Simulation summary

Task: estimate the r2SCAN result for Ga3AlN2P2 in Cm.
Answer: energy of formation -0.49 eV/atom

Task: estimate the LDA result for Rh5Pt in P4/mmm, #123.
Answer: density of states within about 0.2 eV of the Fermi level 1.423 states/eV per atom

Task: estimate the vdW-DF result for Pb3Hg2S3Te2 in R3m, #160 (remark: doubtful: the gap is so narrow that the bands may be inverted).
Answer: mean electron mass 0.18 m_e

Q: What does vdW-DF-cx give for YBC in P-6m2?
A: The density of states within about 0.4 eV of the Fermi level is 0.129 states/eV per atom.

Task: estimate the PET-OMAD-S (machine-learned potential) result for Hf4Au4InGa3 in P-43m (at 2 GPa).
Answer: volume 20.0 Å³/atom

Q: What does PBEsol give for SrOF in C2/m?
A: The elastic Debye temperature is 374.2 K.

Q: What does r2SCAN give for BaScCuTe3 in Cmcm, #63?
A: The lowest optical phonon at the zone centre (negative if imaginary) is 43.72 cm⁻¹, the mean lattice thermal conductivity at 300 K is 1.675 W/(m K) and the mean lattice thermal conductivity at 300 K with a single isotope of each element is 1.685 W/(m K).

Experimentally, CuInSe2 (I-42d) has a volume of 24.30 Å³/atom (293 K, diffraction).
Q: What does r2SCAN give for copper indium diselenide in P3m1, #156?
A: The volume is 24.6 Å³/atom.

As measured, SrNb2O6 (P21/c) has a band gap of 4.18 eV (powder, UV-vis diffuse reflectance absorption edge).
Task: estimate the r2SCAN result for strontium metaniobate in C2/m, #12.
Answer: calculated band gap 4.10 eV

Task: estimate the r²SCAN+D3(BJ) result for Na2LiMoF6 in Fm-3m, #225.
Answer: mean electron mass 0.59 m_e

Q: What does r2SCAN give for Sr4AgAu3Bi4 in Cm?
A: The density is 8.703 g/cm³, the mean distance to the nearest neighbour is 3.030 Å, the lattice constant a is 19.48 Å, the lattice constant b is 4.866 Å, the lattice constant c is 8.412 Å and the β of the conventional cell is 115.6 °.

Task: estimate the r2SCAN result for Co4Ni in Immm, #71 ((100) biaxial strain, ε = -1.2%).
Answer: net moment 1.61 μB/atom

Task: estimate the MS1 result for GeSi2 in P3m1, #156 (uniaxially strained by +2.4% along [0001]).
Answer: volume 21.3 Å³/atom

Task: estimate the PET-OMat-S (machine-learned potential) result for HfNi4Au in F-43m, #216.
Answer: shear modulus (Hill average) 88.95 GPa, Young's modulus (Hill average) 230.9 GPa, elastic constant C11 291.3 GPa, elastic constant C12 140.2 GPa, elastic constant C44 99.21 GPa and Poisson's ratio (Hill average) 0.298

Q: What does r2SCAN give for Sr2Mg2Ag2Si3Ge in C2?
A: The density of states within about 0.2 eV of the Fermi level is 0.217 states/eV per atom.

Task: estimate the PBEsol+SOC result for CuSnF6 in P-1, #2 (uniaxially strained by -3% along [010]).
Answer: largest spin moment on one atom 0.744 μB and largest orbital moment on one atom, in size 0.108 μB